{"formula": "tetragonal KCoO2", "sg": "P4/nmm", "case": "(001) biaxial strain, ε = -1%", "xc": "HSE06", "remark": "not the ground state", "net spin moment [μB/atom]": 1.00}
{"formula": "tetragonal CaMo2O4", "sg": "I4_1/amd", "case": "+3.6% [100] uniaxial strain", "xc": "LAK", "net spin moment [μB/atom]": 0.00}
{"formula": "tetragonal FeRh4", "sg": "I4/m", "xc": "HISS", "remark": "not the ground state", "net spin moment [μB/atom]": 1.69}
{"formula": "FeAl", "sg": "Imma", "case": "at 4 GPa", "xc": "TPSS", "remark": "doubtful: the cells may differ in a second way, such as a distortion that only some of them made, so their differences needn't come from the stated change", "net spin moment [μB/atom]": 0.80}
{"formula": "tetragonal CoPt5Fe2", "sg": "I4/mmm", "xc": "HSEsol", "net spin moment [μB/atom]": 1.46}
{"formula": "cubic perovskite strontium ferrate(IV)", "sg": "Pm-3m", "case": "(110) biaxial strain, ε = -1.5%", "xc": "PBEsol", "net spin moment [μB/atom]": 0.69, "measured": "unstrained SrFeO3 (Pm-3m): saturation moment per atom = 0.7 μB (in a saturating field, 4 K, pulsed-field magnetization along [111])"}
{"formula": "tetragonal platinum manganese (MnPt)", "sg": "P4/mmm", "xc": "WC", "net spin moment [μB/atom]": 0.00}
{"formula": "CuAgCoBr4", "sg": "I-4", "case": "+3% uniaxial strain along [110]", "xc": "PBEsol", "net spin moment [μB/atom]": 0.43}
{"formula": "triclinic Ni5Ge", "sg": "P-1", "xc": "PBEsol", "net spin moment [μB/atom]": 0.10}
{"formula": "rhombohedral NiPt", "sg": "R-3m", "case": "(10-10) biaxial strain, ε = +1.5%", "xc": "LDA", "net spin moment [μB/atom]": 0.48, "measured": "unstrained NiPt (disordered, Fm-3m): saturation moment per atom = 0.25 μB (disordered, vibrating sample magnetometer)"}
{"formula": "cubic WIrTiAl", "sg": "F-43m", "xc": "PBEsol", "net spin moment [μB/atom]": 0.12}
{"formula": "TlCoCl3", "sg": "P63/mmc", "case": "-0.8% biaxial strain in the (10-10) plane", "xc": "HSE06", "net spin moment [μB/atom]": 0.60}